Computed values

At the VASP (mBJ) level, In4As3Sb under −1% strain shows a radiative coefficient B of 0.107 10⁻¹⁰ cm³/s, a log10 of the direct electron Auger coefficient Cn of -25.84 cm⁶/s and a height of the lowest X or L valley of 0.830 eV. According to r2SCAN meta-GGA, monoclinic As2 Mg1 O6 in C2/c has a volume of 13 Å³/atom. According to r2SCAN meta-GGA, the (001) tetragonal As1 Ta1 surface in I4_1md has a surface energy of 2.3 J/m2. According to G₀W₀@r²SCAN, trigonal Cl2 Sr2 Te1 in P-3m1 has a least direct gap by G0W0 from r2SCAN of 5.11 eV and an excess of the least direct gap over the band gap by G0W0 from r2SCAN of 0.09 eV. According to r2SCAN meta-GGA, Sr(OH)Cl in P63mc has a volume of 19 Å³/atom. At the HSE06 hybrid DFT level, orthorhombic Hf1 La2 Se5 in Pnma shows a calculated least direct gap of 1.43 eV. According to r2SCAN meta-GGA, hexagonal As1 Mn1 Ti1 in P-62m has a density of 6.70 g/cm³, an energy above competing phases of 25 meV/atom, a cohesive energy of 4.33 eV/atom and a states at Fermi level of 0.52 per eV per atom. According to Quantum ESPRESSO (B86bPBE-XDM), SiH2I2 has a lattice energy of 65.9 kJ/mol, a molar volume of 73.2 cm³/mol and a density of 3.88 g/cm³. According to HSE06 hybrid DFT, cubic Ge1 O12 Sr4 Ti3 in Im-3m has a calculated band gap of 3.7 eV. According to r2SCAN meta-GGA, Sr2As2O7 in C2/m has a volume of 16 Å³/atom. According to r²SCAN+rVV10, the (100) rock-salt YTe surface has a work function of 3.2 eV. According to r2SCAN meta-GGA, tetragonal Cu1 Ga3 La1 in I4mm has a formation energy of -0.6 eV/atom. At the DFT (PBE) level, Sr7Cu4S4 in P-3m1 shows a formation energy of -1.2 eV/atom. According to r2SCAN meta-GGA, orthorhombic B2 Ir3 Zn1 in Pmmm has a volume of 12 Å³/atom. At the r²SCAN+rVV10 level, monoclinic Br1 Cl2 Cr2 I1 in Pm shows a formation energy of -1.1 eV/atom. According to HSE06 hybrid DFT, cubic Ba1 H6 Li2 Ra1 in Fm-3m has a calculated band gap of 3.3 eV. At the r²SCAN+rVV10 level, Nb2Sn5 in P-1 shows a volume of 23 Å³/atom. At the r2SCAN meta-GGA level, the (001) alpha-WB surface shows a surface energy of 2.7 J/m2. According to r2SCAN meta-GGA, P in Si(001) under Br at Δμ = −0.43 eV has a surface energy of 0.760 J/m², a clearing potential of -1.07 eV, a distance to a phase boundary of 0.63 eV and a segregation energy of -0.992 eV. According to r2SCAN meta-GGA, the (100) tetragonal Ge3 Pr1 Rh1 surface in I4mm has a surface energy of 1.0 J/m2. According to DFT (PBE), hexagonal Li4 Pt3 in P6/mmm has a formation energy of -0.5 eV/atom. According to r2SCAN meta-GGA, tetragonal Al1 Ca6 O2 Sb1 in P4/mmm has a calculated band gap of 0.0 eV. At the PET-MAD, by classical dynamics level, orthorhombic Li3 O3 Rb1 Zn1 in Cmme (element: Li, temperature: 600, vacancies: 2) shows an activation energy of Li's diffusion with 2% of its sites empty, in dynamics under a universal potential of 0.41 eV. According to HSE06 hybrid DFT, monoclinic C2 O5 Tl2 in C2/c has a calculated least direct gap of 4.65 eV. According to DFT (PBE), the (110) tetragonal Pt1 Tl2 surface in I4/mcm has a work function of 3.7 eV. According to r2SCAN meta-GGA, hexagonal B6 W1 Zr2 in P6/mmm (remark: the magnetic order is undecided) has a largest atomic moment of 0.31 μB, a magnetisation of 0.06 T, a size of the spin polarisation at Fermi level of 8 % and a lead of parallel spins over the best other order of 4 meV per magnetic atom. According to a learned potential, on slabs that it relaxed and DFT didn't, tetragonal Gd1 Li1 O1 Se1 in P4/nmm (face: (0 0 1)) has a mean surface energy of the equilibrium shape, from slabs that a learned potential relaxed and DFT didn't of 0.83 J/m², a share of the equilibrium shape on its main form of face, from slabs that a learned potential relaxed and DFT didn't of 93 %, a flatness of the equilibrium shape, from slabs that a learned potential relaxed and DFT didn't of 1.26, an elongation of the equilibrium shape, from slabs that a learned potential relaxed and DFT didn't of 1, a sphericity of the equilibrium shape, from slabs that a learned potential relaxed and DFT didn't of 0.86 and a share of the equilibrium shape on {001}, from slabs that a learned potential relaxed and DFT didn't of 3 %. Experiment gives F6 K2 Pt1 (P-3m1) a volume of 14.81 Å³/atom (diffraction). At the r²SCAN+rVV10 level, tetragonal F6 K2 Pt1 in P4_2/m shows a volume of 17 Å³/atom. At the r2SCAN meta-GGA level, tetragonal Ir1 Si3 Th1 in I4mm shows a net magnetic moment of 0.0 μB/atom. According to r2SCAN meta-GGA, YO in Fm-3m has a net magnetic moment of 0.0 μB/atom. At the VASP (PBEsol with hybrid band edges) level, SnS (dopant: Ag, doping density: 10^17/cm³, growth: 300 °C at anion share 1) (remark: in holes, at the solubility limit) shows a log10 of the doping limit per cm³ of 18.47. According to r²SCAN+rVV10, orthorhombic O2 Pb1 Sn1 in Pmma has a volume of 19 Å³/atom.